DFT results

When InGa₃As₂Sb₂ (P3m1) (+2.4% biaxial strain in the (0001) plane) is calculated with r²SCAN, the volume per atom is 28.4 Å3/atom.
As measured, SbBr3 (P212121) has a volume of 34.39 Å³/atom (diffraction). When SbBr₃ (R3̄) is calculated with PET-OMAD-S+D3(BJ) (machine-learned potential), the volume per atom is 30.7 Å3/atom.
When VNiF (R3m) (-1.5% biaxial strain in the (0001) plane) is calculated with PBE, the length of lattice vector a is 2.581 Å, the c-axis length is 17.68 Å, the theoretical density is 6.284 g/cm^3, the avg. NN distance rNN is 2.202 Å, the min. Ni–1NN distance is 2.456 Å and the largest Ni–ligand distance in the first coordination shell is 2.581 Å.
When Sn4Hf3GeN8 (Pm) (+1% biaxial strain in the (100) plane, other dimensions held) is calculated with LDA, the directional harmonic mean hole mass ⟨1/mh*⟩⁻¹ is 0.660 mₑ, the E(ε) − E(0) is 1.547 meV atom⁻¹ and the average of the two in-plane principal stresses (tension taken as positive) is 1.812 GPa.